Calculated properties

| Compound | Symmetry | Case | Method | Remark | Result | experiment |
|---|---|---|---|---|---|---|
| Sb2Se2Te | - | sheet, +0.8% biaxial strain in its plane | HSE06@PBE | - | calculated Eg 1.1 eV | - |
| rock-salt SiC | Fm-3m | - | PBE | doubtful | total energy with respect to the Pmma structure -35.61 meV atom⁻¹ | - |
| C4PbSi4Sn | P3m1 | - | rSCAN | - | DOS within ~0.2 eV of EF 0.157 states/eV per atom | - |
| LaNaO6Sn2 | Pmm2 | - | PBE | doubtful: it includes the strain energy of another functional's geometry | formation energy from the elements -2.1 eV/atom | - |
| FeO | Fm-3m | initial structure: I4/mmm | PBEsol | - | mean atomic volume 10 Å³ per atom | volume = 10.12 Å³/atom (298 K, diffraction) |
| CoNiSi8W2 | P2/m | - | PET-OMat-S (machine-learned potential) | - | mean atomic volume 14 Å³ per atom | - |
| AuBiHg2 | F-43m | - | PBE | - | formation energy from the elements 0.2 eV/atom | - |
| NbTi | Pm-3m | on the lattice of NbRu | RPBE | - | calculated Eg 0.0 eV | - |